1. InGaNAs, (11-20)-oriented slab, ~7 Å thick, indexed on the ordered crystal's axes, outermost As replaced by Sb: DFT-LDA ionization energy 4.56 eV
2. tetragonal TaAsO5 (No. 129): SevenNet-0 (machine-learned potential) bulk modulus 119 GPa
3. 2H-WTe2 (P63/mmc), sheet, 1 layer: rev-vdW-DF2 computed band gap 1.11 eV; vs experiment: WTe2 (1T' monolayer, Pmn21): band gap 0.06 eV (monolayer, film, ARPES)
4. orthorhombic Ga5Al2Sb7 (No. 44), neutral Al vacancy, 28-atom supercell, elemental reference states: PET-OMat-S (machine-learned potential) defect formation energy 2.03 eV
5. monoclinic SnPtS4 (No. 10), freestanding sheet, 1L: PET-MAD-S 1.6+D3(BJ) (machine-learned potential) energy of formation -0.48 eV/atom
6. TiMo3CN (Imm2), (100) surface, 8.5 Å film: DFT (PBE) work function 3.89 eV
7. PbCdTe2 (R-3m), Sb substituting for Pb, 1 in 7: DFT-LDA substitution energy 0.66 eV
8. cubic NaH (sodium hydride) (No. 225), (001) slab, t_film = 16.8 Å: HSE06@PBE ionization energy 4.92 eV
9. tetragonal AgGaTe2 (silver gallium telluride) (No. 122), Ga-site Hg, 25% Hg substitution: DFT (r2SCAN) lattice constant a 6.353 Å, lattice constant c 12.39 Å, mean distance from the doped site to its 4 nearest neighbours 2.809 Å, change in volume per atom 1.962 %
10. hexagonal NbMoN2 (No. 187), (11-20) slab, t_film = 7.4 Å: DFT (PBE) surface energy 1.64 J/m2
11. ZrWN2O2 (Pc): PET-MAD-S 1.6 (machine-learned potential) (remark: without LO-TO splitting) top optical phonon 834 cm-1
12. Zn3SO2 (Cmc21): PBE0@PBE computed smallest direct gap 3.403 eV
13. trigonal TiSi3C4 (No. 156), C-site P (site 4 of 4), 1-in-16 replacement: DFT-LDA substitution energy 0.57 eV
14. PdNiGeSi (Pmn21): revTPSS (remark: doubtful: it includes the strain energy of another functional's geometry) energy of formation -0.47 eV/atom
15. ordered Al0.375Ga0.625Te0.5Se0.25S0.25, freestanding sheet: SevenNet-l3i5 (machine-learned potential) energy of mixing from Ga4Te2SeS and Al4Te2SeS as such sheets -10.85 meV/atom
16. alpha-strontium disilicide, neutral Sr vacancy, 24-atom supercell, Sr-rich conditions: DFT-LDA (remark: doubtful: it includes the strain energy of another functional's geometry) defect formation energy 2.99 eV
17. 3C-SiC (F-43m), (110) surface, 10.8 Å film, hydrogen-capped: PET-MAD-S 1.6+D3(BJ) (machine-learned potential) surface energy relative to the bulk and H2 molecules 0.272 J/m²
18. metacinnabar (mercuric sulfide): DFT (r2SCAN) lattice constant a 5.937 Å; vs experiment: a = 5.84 Å (β, zincblende, 298 K)
19. trigonal CdZn5S3O3 (No. 156): SevenNet-0 (machine-learned potential) shear modulus (Hill average) 23.20 GPa, Young's modulus (Hill average) 63.08 GPa, elastic constant C11 111.3 GPa, elastic constant C12 62.12 GPa, elastic constant C13 50.76 GPa, elastic constant C33 121.8 GPa
20. rock-salt aluminum nitride, (001) slab, t_film = 10.1 Å: DFT (r2SCAN) electron affinity 1.05 eV; vs experiment: AlN (phase not stated): electron affinity 1.9 eV (clean surface, approximate)
21. rhombohedral ZnTlGaO4 (No. 160), neutral O vacancy (next to 1 Ga), supercell of 28 atoms: DFT (PBE) largest shift of a host atom 0.469 Å
22. ZrCl (R-3m), sheet, 1 layer: DFT-LDA cleavage energy 0.20 J/m2
23. monoclinic TiTa2Nb2N5 (No. 12), (100) slab, t_film = 6.9 Å: DFT (PBEsol) surface energy 2.02 J/m2
24. monoclinic ordered Ga0.5Al0.5As (No. 8), (010) slab, t_film = 6.0 Å: DFT (PBEsol) surface energy 0.71 J/m2